DFT results

[r²SCAN] GaCsS₂-mC16: κL along a at 300 K (BTE, r2SCAN) = 0.94 W/m-K, phonon thermal conductivity along b at 300 K from r²SCAN Boltzmann transport calculations = 0.46 W/m-K, lattice thermal conductivity κL in the c direction at 300 K from the phonon BTE with the r2SCAN functional = 3.55 W/m-K, Λ at κ_cum/κL = 0.5 (r2SCAN phonon BTE, 300 K) = 8.7 nm, r2SCAN-BTE orientationally averaged lattice thermal conductivity at 300 K in the isotopically pure limit = 1.55 W/m-K, Γ_4ph/Γ_total of heat-carrying phonons at 300 K (r2SCAN, BTE) = 22.0 %
[r2SCAN+rVV10] K₂CuNbS₄ (potassium copper niobium sulfide) (Fddd): κL along a at 300 K (BTE, r2SCAN) = 1.62 W/m-K, phonon thermal conductivity along b at 300 K from r²SCAN Boltzmann transport calculations = 0.62 W/m-K, lattice thermal conductivity κL in the c direction at 300 K from the phonon BTE with the r2SCAN functional = 0.48 W/m-K, Λ at κ_cum/κL = 0.5 (r2SCAN phonon BTE, 300 K) = 6.8 nm, r2SCAN-BTE orientationally averaged lattice thermal conductivity at 300 K in the isotopically pure limit = 0.91 W/m-K, Γ_4ph/Γ_total of heat-carrying phonons at 300 K (r2SCAN, BTE) = 18.8 %
[r2SCAN+rVV10] SrCaMgP2 (Cmc21): κL along a at 300 K (BTE, r2SCAN) = 4.48 W/m-K, phonon thermal conductivity along b at 300 K from r²SCAN Boltzmann transport calculations = 2.62 W/m-K, lattice thermal conductivity κL in the c direction at 300 K from the phonon BTE with the r2SCAN functional = 3.36 W/m-K, Λ at κ_cum/κL = 0.5 (r2SCAN phonon BTE, 300 K) = 36.3 nm, r2SCAN-BTE orientationally averaged lattice thermal conductivity at 300 K in the isotopically pure limit = 3.52 W/m-K, Γ_4ph/Γ_total of heat-carrying phonons at 300 K (r2SCAN, BTE) = 4.4 %
[r2SCAN+rVV10] Li₂PdO₂ (lithium palladium oxide) (Immm): κL along a at 300 K (BTE, r2SCAN) = 40.34 W/m-K, phonon thermal conductivity along b at 300 K from r²SCAN Boltzmann transport calculations = 14.45 W/m-K, lattice thermal conductivity κL in the c direction at 300 K from the phonon BTE with the r2SCAN functional = 17.67 W/m-K, Λ at κ_cum/κL = 0.5 (r2SCAN phonon BTE, 300 K) = 45.8 nm, r2SCAN-BTE orientationally averaged lattice thermal conductivity at 300 K in the isotopically pure limit = 25.18 W/m-K, Γ_4ph/Γ_total of heat-carrying phonons at 300 K (r2SCAN, BTE) = 8.1 %
[r2SCAN+rVV10] 2H-WSe2 (P63/mmc): κL along a at 300 K (BTE, r2SCAN) = 57.50 W/m-K, phonon thermal conductivity along b at 300 K from r²SCAN Boltzmann transport calculations = 57.50 W/m-K, lattice thermal conductivity κL in the c direction at 300 K from the phonon BTE with the r2SCAN functional = 2.72 W/m-K, Λ at κ_cum/κL = 0.5 (r2SCAN phonon BTE, 300 K) = 151.0 nm, r2SCAN-BTE orientationally averaged lattice thermal conductivity at 300 K in the isotopically pure limit = 42.24 W/m-K, Γ_4ph/Γ_total of heat-carrying phonons at 300 K (r2SCAN, BTE) = 2.2 % [measured: thermal conductivity 40 W/(m K) (in the basal plane, 295 K, time-domain thermoreflectance), thermal conductivity 2.2 W/(m K) (along c, 295 K, time-domain thermoreflectance)]
[r²SCAN] AcSiSe₃ (P2₁/c): κL along a at 300 K (BTE, r2SCAN) = 1.14 W/m-K, phonon thermal conductivity along b at 300 K from r²SCAN Boltzmann transport calculations = 1.46 W/m-K, lattice thermal conductivity κL in the c direction at 300 K from the phonon BTE with the r2SCAN functional = 1.42 W/m-K, Λ at κ_cum/κL = 0.5 (r2SCAN phonon BTE, 300 K) = 39.2 nm, r2SCAN-BTE orientationally averaged lattice thermal conductivity at 300 K in the isotopically pure limit = 1.36 W/m-K, Γ_4ph/Γ_total of heat-carrying phonons at 300 K (r2SCAN, BTE) = 4.6 %
[r²SCAN] rock-salt BaTe: κL along a at 300 K (BTE, r2SCAN) = 8.30 W/m-K, phonon thermal conductivity along b at 300 K from r²SCAN Boltzmann transport calculations = 8.30 W/m-K, lattice thermal conductivity κL in the c direction at 300 K from the phonon BTE with the r2SCAN functional = 8.30 W/m-K, Λ at κ_cum/κL = 0.5 (r2SCAN phonon BTE, 300 K) = 37.6 nm, r2SCAN-BTE orientationally averaged lattice thermal conductivity at 300 K in the isotopically pure limit = 8.53 W/m-K, Γ_4ph/Γ_total of heat-carrying phonons at 300 K (r2SCAN, BTE) = 22.0 %
[r²SCAN] TaLiTeO₆ (R3): κL along a at 300 K (BTE, r2SCAN) = 11.99 W/m-K, phonon thermal conductivity along b at 300 K from r²SCAN Boltzmann transport calculations = 11.99 W/m-K, lattice thermal conductivity κL in the c direction at 300 K from the phonon BTE with the r2SCAN functional = 17.11 W/m-K, Λ at κ_cum/κL = 0.5 (r2SCAN phonon BTE, 300 K) = 41.0 nm, r2SCAN-BTE orientationally averaged lattice thermal conductivity at 300 K in the isotopically pure limit = 13.77 W/m-K, Γ_4ph/Γ_total of heat-carrying phonons at 300 K (r2SCAN, BTE) = 6.5 %
[r²SCAN] HgCuAgSiSe₄ (I4̄): κL along a at 300 K (BTE, r2SCAN) = 0.69 W/m-K, phonon thermal conductivity along b at 300 K from r²SCAN Boltzmann transport calculations = 0.69 W/m-K, lattice thermal conductivity κL in the c direction at 300 K from the phonon BTE with the r2SCAN functional = 0.58 W/m-K, Λ at κ_cum/κL = 0.5 (r2SCAN phonon BTE, 300 K) = 20.8 nm, r2SCAN-BTE orientationally averaged lattice thermal conductivity at 300 K in the isotopically pure limit = 0.66 W/m-K, Γ_4ph/Γ_total of heat-carrying phonons at 300 K (r2SCAN, BTE) = 30.9 %
[r²SCAN] Sr₆MgSnB₆O₁₈ (R3̄): κL along a at 300 K (BTE, r2SCAN) = 1.98 W/m-K, phonon thermal conductivity along b at 300 K from r²SCAN Boltzmann transport calculations = 1.98 W/m-K, lattice thermal conductivity κL in the c direction at 300 K from the phonon BTE with the r2SCAN functional = 2.65 W/m-K, Λ at κ_cum/κL = 0.5 (r2SCAN phonon BTE, 300 K) = 23.2 nm, r2SCAN-BTE orientationally averaged lattice thermal conductivity at 300 K in the isotopically pure limit = 2.22 W/m-K, Γ_4ph/Γ_total of heat-carrying phonons at 300 K (r2SCAN, BTE) = 6.5 %
[r²SCAN] AcAs (actinium arsenide) (Fm3̄m): κL along a at 300 K (BTE, r2SCAN) = 10.07 W/m-K, phonon thermal conductivity along b at 300 K from r²SCAN Boltzmann transport calculations = 10.07 W/m-K, lattice thermal conductivity κL in the c direction at 300 K from the phonon BTE with the r2SCAN functional = 10.07 W/m-K, Λ at κ_cum/κL = 0.5 (r2SCAN phonon BTE, 300 K) = 48.2 nm, r2SCAN-BTE orientationally averaged lattice thermal conductivity at 300 K in the isotopically pure limit = 10.07 W/m-K, Γ_4ph/Γ_total of heat-carrying phonons at 300 K (r2SCAN, BTE) = 12.0 %
[r2SCAN+rVV10] ordered Cd₀.₅Zn₀.₅Sb (P2₁2₁2₁): κL along a at 300 K (BTE, r2SCAN) = 0.96 W/m-K, phonon thermal conductivity along b at 300 K from r²SCAN Boltzmann transport calculations = 1.15 W/m-K, lattice thermal conductivity κL in the c direction at 300 K from the phonon BTE with the r2SCAN functional = 1.21 W/m-K, Λ at κ_cum/κL = 0.5 (r2SCAN phonon BTE, 300 K) = 74.6 nm, r2SCAN-BTE orientationally averaged lattice thermal conductivity at 300 K in the isotopically pure limit = 1.11 W/m-K, Γ_4ph/Γ_total of heat-carrying phonons at 300 K (r2SCAN, BTE) = 11.5 %
[r²SCAN] ZnHgSeS (R3m): κL along a at 300 K (BTE, r2SCAN) = 2.34 W/m-K, phonon thermal conductivity along b at 300 K from r²SCAN Boltzmann transport calculations = 2.34 W/m-K, lattice thermal conductivity κL in the c direction at 300 K from the phonon BTE with the r2SCAN functional = 1.23 W/m-K, Λ at κ_cum/κL = 0.5 (r2SCAN phonon BTE, 300 K) = 14.4 nm, r2SCAN-BTE orientationally averaged lattice thermal conductivity at 300 K in the isotopically pure limit = 2.00 W/m-K, Γ_4ph/Γ_total of heat-carrying phonons at 300 K (r2SCAN, BTE) = 35.0 %
[r²SCAN] SrTa₈O₁₄ (strontium tantalum oxide) (Pbam): κL along a at 300 K (BTE, r2SCAN) = 4.03 W/m-K, phonon thermal conductivity along b at 300 K from r²SCAN Boltzmann transport calculations = 5.34 W/m-K, lattice thermal conductivity κL in the c direction at 300 K from the phonon BTE with the r2SCAN functional = 6.07 W/m-K, Λ at κ_cum/κL = 0.5 (r2SCAN phonon BTE, 300 K) = 58.4 nm, r2SCAN-BTE orientationally averaged lattice thermal conductivity at 300 K in the isotopically pure limit = 5.21 W/m-K, Γ_4ph/Γ_total of heat-carrying phonons at 300 K (r2SCAN, BTE) = 11.8 %
[r2SCAN+rVV10] Cs₂GeSe₃ (C2/m): κL along a at 300 K (BTE, r2SCAN) = 0.31 W/m-K, phonon thermal conductivity along b at 300 K from r²SCAN Boltzmann transport calculations = 0.65 W/m-K, lattice thermal conductivity κL in the c direction at 300 K from the phonon BTE with the r2SCAN functional = 0.32 W/m-K, Λ at κ_cum/κL = 0.5 (r2SCAN phonon BTE, 300 K) = 5.5 nm, r2SCAN-BTE orientationally averaged lattice thermal conductivity at 300 K in the isotopically pure limit = 0.46 W/m-K, Γ_4ph/Γ_total of heat-carrying phonons at 300 K (r2SCAN, BTE) = 26.0 %
[r²SCAN] brownmillerite-type Al₂Ca₂O₅: κL along a at 300 K (BTE, r2SCAN) = 4.64 W/m-K, phonon thermal conductivity along b at 300 K from r²SCAN Boltzmann transport calculations = 5.50 W/m-K, lattice thermal conductivity κL in the c direction at 300 K from the phonon BTE with the r2SCAN functional = 6.24 W/m-K, Λ at κ_cum/κL = 0.5 (r2SCAN phonon BTE, 300 K) = 31.7 nm, r2SCAN-BTE orientationally averaged lattice thermal conductivity at 300 K in the isotopically pure limit = 5.47 W/m-K, Γ_4ph/Γ_total of heat-carrying phonons at 300 K (r2SCAN, BTE) = 10.9 %
[r2SCAN+rVV10] KSnAs (P63mc): κL along a at 300 K (BTE, r2SCAN) = 4.03 W/m-K, phonon thermal conductivity along b at 300 K from r²SCAN Boltzmann transport calculations = 4.03 W/m-K, lattice thermal conductivity κL in the c direction at 300 K from the phonon BTE with the r2SCAN functional = 2.19 W/m-K, Λ at κ_cum/κL = 0.5 (r2SCAN phonon BTE, 300 K) = 28.1 nm, r2SCAN-BTE orientationally averaged lattice thermal conductivity at 300 K in the isotopically pure limit = 3.47 W/m-K, Γ_4ph/Γ_total of heat-carrying phonons at 300 K (r2SCAN, BTE) = 12.0 %
[r²SCAN] Mg₃SnO (magnesium tin oxide) (Pm3̄m) (remark: without scattering by electrons): κL along a at 300 K (BTE, r2SCAN) = 4.69 W/m-K, phonon thermal conductivity along b at 300 K from r²SCAN Boltzmann transport calculations = 4.69 W/m-K, lattice thermal conductivity κL in the c direction at 300 K from the phonon BTE with the r2SCAN functional = 4.69 W/m-K, r2SCAN-BTE orientationally averaged lattice thermal conductivity at 300 K in the isotopically pure limit = 4.79 W/m-K, lattice thermal conductivity along the most conductive direction at 300 K (BTE, r2SCAN) = 4.69 W/m-K
[r²SCAN] GeSe2 (Fdd2): κL along a at 300 K (BTE, r2SCAN) = 0.56 W/m-K, phonon thermal conductivity along b at 300 K from r²SCAN Boltzmann transport calculations = 0.46 W/m-K, lattice thermal conductivity κL in the c direction at 300 K from the phonon BTE with the r2SCAN functional = 0.25 W/m-K, Λ at κ_cum/κL = 0.5 (r2SCAN phonon BTE, 300 K) = 3.8 nm, r2SCAN-BTE orientationally averaged lattice thermal conductivity at 300 K in the isotopically pure limit = 0.43 W/m-K, Γ_4ph/Γ_total of heat-carrying phonons at 300 K (r2SCAN, BTE) = 30.7 %
[r²SCAN] orthorhombic FeLaO₃ (Pnma) (remark: without scattering by spins): κL along a at 300 K (BTE, r2SCAN) = 3.88 W/m-K, phonon thermal conductivity along b at 300 K from r²SCAN Boltzmann transport calculations = 4.29 W/m-K, lattice thermal conductivity κL in the c direction at 300 K from the phonon BTE with the r2SCAN functional = 4.88 W/m-K, r2SCAN-BTE orientationally averaged lattice thermal conductivity at 300 K in the isotopically pure limit = 4.36 W/m-K, lattice thermal conductivity along the most conductive direction at 300 K (BTE, r2SCAN) = 4.88 W/m-K
[r2SCAN+rVV10] In₅P₃S₃ (Pmm2): κL along a at 300 K (BTE, r2SCAN) = 8.42 W/m-K, phonon thermal conductivity along b at 300 K from r²SCAN Boltzmann transport calculations = 3.52 W/m-K, lattice thermal conductivity κL in the c direction at 300 K from the phonon BTE with the r2SCAN functional = 4.90 W/m-K, Λ at κ_cum/κL = 0.5 (r2SCAN phonon BTE, 300 K) = 50.2 nm, r2SCAN-BTE orientationally averaged lattice thermal conductivity at 300 K in the isotopically pure limit = 5.64 W/m-K, Γ_4ph/Γ_total of heat-carrying phonons at 300 K (r2SCAN, BTE) = 32.0 %
[r2SCAN+rVV10] TlBS₂ (R3̄m): κL along a at 300 K (BTE, r2SCAN) = 1.36 W/m-K, phonon thermal conductivity along b at 300 K from r²SCAN Boltzmann transport calculations = 1.36 W/m-K, lattice thermal conductivity κL in the c direction at 300 K from the phonon BTE with the r2SCAN functional = 0.46 W/m-K, Λ at κ_cum/κL = 0.5 (r2SCAN phonon BTE, 300 K) = 5.8 nm, r2SCAN-BTE orientationally averaged lattice thermal conductivity at 300 K in the isotopically pure limit = 1.08 W/m-K, Γ_4ph/Γ_total of heat-carrying phonons at 300 K (r2SCAN, BTE) = 17.0 %
[r2SCAN+rVV10] VS₃ (vanadium sulfide) (P2₁/m) (remark: without scattering by spins): κL along a at 300 K (BTE, r2SCAN) = 9.26 W/m-K, phonon thermal conductivity along b at 300 K from r²SCAN Boltzmann transport calculations = 13.22 W/m-K, lattice thermal conductivity κL in the c direction at 300 K from the phonon BTE with the r2SCAN functional = 1.36 W/m-K, r2SCAN-BTE orientationally averaged lattice thermal conductivity at 300 K in the isotopically pure limit = 7.95 W/m-K, lattice thermal conductivity along the most conductive direction at 300 K (BTE, r2SCAN) = 13.22 W/m-K
[r2SCAN+rVV10] AlSe (P63/mmc): κL along a at 300 K (BTE, r2SCAN) = 33.66 W/m-K, phonon thermal conductivity along b at 300 K from r²SCAN Boltzmann transport calculations = 33.66 W/m-K, lattice thermal conductivity κL in the c direction at 300 K from the phonon BTE with the r2SCAN functional = 1.83 W/m-K, Λ at κ_cum/κL = 0.5 (r2SCAN phonon BTE, 300 K) = 96.8 nm, r2SCAN-BTE orientationally averaged lattice thermal conductivity at 300 K in the isotopically pure limit = 26.16 W/m-K, Γ_4ph/Γ_total of heat-carrying phonons at 300 K (r2SCAN, BTE) = 10.6 %
[r²SCAN] Mg₃MoO₆ (magnesium molybdenum oxide) (R3): κL along a at 300 K (BTE, r2SCAN) = 6.74 W/m-K, phonon thermal conductivity along b at 300 K from r²SCAN Boltzmann transport calculations = 6.74 W/m-K, lattice thermal conductivity κL in the c direction at 300 K from the phonon BTE with the r2SCAN functional = 6.15 W/m-K, Λ at κ_cum/κL = 0.5 (r2SCAN phonon BTE, 300 K) = 37.2 nm, r2SCAN-BTE orientationally averaged lattice thermal conductivity at 300 K in the isotopically pure limit = 6.64 W/m-K, Γ_4ph/Γ_total of heat-carrying phonons at 300 K (r2SCAN, BTE) = 4.3 %
[r²SCAN] ZnCu₂SiTeS₃ (Cm): κL along a at 300 K (BTE, r2SCAN) = 6.48 W/m-K, phonon thermal conductivity along b at 300 K from r²SCAN Boltzmann transport calculations = 5.11 W/m-K, lattice thermal conductivity κL in the c direction at 300 K from the phonon BTE with the r2SCAN functional = 5.87 W/m-K, Λ at κ_cum/κL = 0.5 (r2SCAN phonon BTE, 300 K) = 137.7 nm, r2SCAN-BTE orientationally averaged lattice thermal conductivity at 300 K in the isotopically pure limit = 5.74 W/m-K, Γ_4ph/Γ_total of heat-carrying phonons at 300 K (r2SCAN, BTE) = 12.6 %
[r²SCAN] Sr2La2MgZr3O12 (P1): κL along a at 300 K (BTE, r2SCAN) = 2.75 W/m-K, phonon thermal conductivity along b at 300 K from r²SCAN Boltzmann transport calculations = 3.16 W/m-K, lattice thermal conductivity κL in the c direction at 300 K from the phonon BTE with the r2SCAN functional = 3.21 W/m-K, Λ at κ_cum/κL = 0.5 (r2SCAN phonon BTE, 300 K) = 50.6 nm, r2SCAN-BTE orientationally averaged lattice thermal conductivity at 300 K in the isotopically pure limit = 3.05 W/m-K, Γ_4ph/Γ_total of heat-carrying phonons at 300 K (r2SCAN, BTE) = 7.0 %
[r²SCAN] SrPd₃O₆ (strontium palladium oxide) (Cmmm) (remark: without scattering by electrons): κL along a at 300 K (BTE, r2SCAN) = 35.57 W/m-K, phonon thermal conductivity along b at 300 K from r²SCAN Boltzmann transport calculations = 33.54 W/m-K, lattice thermal conductivity κL in the c direction at 300 K from the phonon BTE with the r2SCAN functional = 36.87 W/m-K, r2SCAN-BTE orientationally averaged lattice thermal conductivity at 300 K in the isotopically pure limit = 36.68 W/m-K, κ_lat along the highest-conductivity axis (T = 300 K, r²SCAN) = 36.87 W/m-K
[r2SCAN+rVV10] SrLi₂SiTe₄ (I4̄2m): κL along a at 300 K (BTE, r2SCAN) = 1.57 W/m-K, phonon thermal conductivity along b at 300 K from r²SCAN Boltzmann transport calculations = 1.57 W/m-K, lattice thermal conductivity κL in the c direction at 300 K from the phonon BTE with the r2SCAN functional = 1.27 W/m-K, Λ at κ_cum/κL = 0.5 (r2SCAN phonon BTE, 300 K) = 16.5 nm, r2SCAN-BTE orientationally averaged lattice thermal conductivity at 300 K in the isotopically pure limit = 1.50 W/m-K, Γ_4ph/Γ_total of heat-carrying phonons at 300 K (r2SCAN, BTE) = 11.4 %
[r²SCAN] MgZnTe2 (P-4m2): κL along a at 300 K (BTE, r2SCAN) = 12.52 W/m-K, phonon thermal conductivity along b at 300 K from r²SCAN Boltzmann transport calculations = 12.52 W/m-K, lattice thermal conductivity κL in the c direction at 300 K from the phonon BTE with the r2SCAN functional = 10.63 W/m-K, Λ at κ_cum/κL = 0.5 (r2SCAN phonon BTE, 300 K) = 198.9 nm, r2SCAN-BTE orientationally averaged lattice thermal conductivity at 300 K in the isotopically pure limit = 12.37 W/m-K, Γ_4ph/Γ_total of heat-carrying phonons at 300 K (r2SCAN, BTE) = 19.0 %
[r²SCAN] K₂SiN₂ (Ibam): κL along a at 300 K (BTE, r2SCAN) = 1.46 W/m-K, phonon thermal conductivity along b at 300 K from r²SCAN Boltzmann transport calculations = 1.21 W/m-K, lattice thermal conductivity κL in the c direction at 300 K from the phonon BTE with the r2SCAN functional = 18.28 W/m-K, Λ at κ_cum/κL = 0.5 (r2SCAN phonon BTE, 300 K) = 12.1 nm, r2SCAN-BTE orientationally averaged lattice thermal conductivity at 300 K in the isotopically pure limit = 7.32 W/m-K, Γ_4ph/Γ_total of heat-carrying phonons at 300 K (r2SCAN, BTE) = 9.9 %
[r²SCAN] ErAgO2 (R-3m): κL along a at 300 K (BTE, r2SCAN) = 12.16 W/m-K, phonon thermal conductivity along b at 300 K from r²SCAN Boltzmann transport calculations = 12.16 W/m-K, lattice thermal conductivity κL in the c direction at 300 K from the phonon BTE with the r2SCAN functional = 14.20 W/m-K, Λ at κ_cum/κL = 0.5 (r2SCAN phonon BTE, 300 K) = 49.3 nm, r2SCAN-BTE orientationally averaged lattice thermal conductivity at 300 K in the isotopically pure limit = 12.97 W/m-K, Γ_4ph/Γ_total of heat-carrying phonons at 300 K (r2SCAN, BTE) = 25.9 %